Simulation summary

[r2SCAN+rVV10] MoBS3 (P-3m1): volume per atom = 17 A^3/atom
[r2SCAN meta-GGA] NaLiMoO4 (Cmcm): volume per atom = 13 A^3/atom
[r2SCAN+rVV10] Rb2SeCl6 (Fm-3m): volume per atom = 27 A^3/atom; vs experiment: volume = 27.59 Å³/atom (diffraction)
[optB86b-vdW] hexagonal tungsten diselenide (WSe2) (#190): volume per atom = 21 A^3/atom; vs experiment: WSe2 (P63/mmc): volume = 20.26 Å³/atom (diffraction)
[r2SCAN+rVV10] triclinic NbS2Br2 (#2): volume per atom = 24 A^3/atom
[r2SCAN meta-GGA] LiOH (P4/nmm): volume per atom = 9 A^3/atom; vs experiment: volume = 9.08 Å³/atom (diffraction)
[r2SCAN+rVV10] monoclinic TlAsO2 (#15): volume per atom = 19 A^3/atom
[r2SCAN meta-GGA] orthorhombic Y2ThCu4 (#71): volume per atom = 21 A^3/atom
[r2SCAN+rVV10] hexagonal germanium selenide (GeSe) (#186): volume per atom = 31 A^3/atom; vs experiment: GeSe (Pnma): volume = 22.91 Å³/atom (diffraction)
[r2SCAN meta-GGA] monoclinic PtRhF5 (#13): volume per atom = 13 A^3/atom
[r2SCAN meta-GGA] ThNiCuGe2 (P4/nmm): volume per atom = 17 A^3/atom
[r2SCAN+D4] Ta2AsSe2 (R3m): volume per atom = 20 A^3/atom
[r2SCAN+rVV10] LiAcTe2 (R-3m): volume per atom = 34 A^3/atom
[r2SCAN meta-GGA] trigonal AlMoReO8 (#156): volume per atom = 15 A^3/atom
[r2SCAN+rVV10] trigonal Zn3TeSe2 (#156): volume per atom = 24 A^3/atom
[r2SCAN+D4] trigonal AgCuI2 (#156): volume per atom = 28 A^3/atom
[r2SCAN meta-GGA] tetragonal RbNaMoO4 (#82): volume per atom = 20 A^3/atom
[r2SCAN meta-GGA] Ca5Si2N6 (C2/m): volume per atom = 14 A^3/atom
[r2SCAN meta-GGA] tetragonal TiSnO3 (#87): volume per atom = 14 A^3/atom
[r2SCAN meta-GGA] AcSi2P2N7 (Pmn21): volume per atom = 12 A^3/atom
[DFT-LDA] cubic LaZn2 (#227): volume per atom = 19 A^3/atom; vs experiment: LaZn2 (Imma): volume = 23.00 Å³/atom (diffraction)
[DFT (PBE)] NbRh (P4/mmm): volume per atom = 16 A^3/atom; vs experiment: volume = 15.38 Å³/atom (diffraction)
[r2SCAN+rVV10] cristobalite-like germanium diselenide (#122): volume per atom = 27 A^3/atom
[r2SCAN meta-GGA] Cs2NaCaF5 (Imma): volume per atom = 20 A^3/atom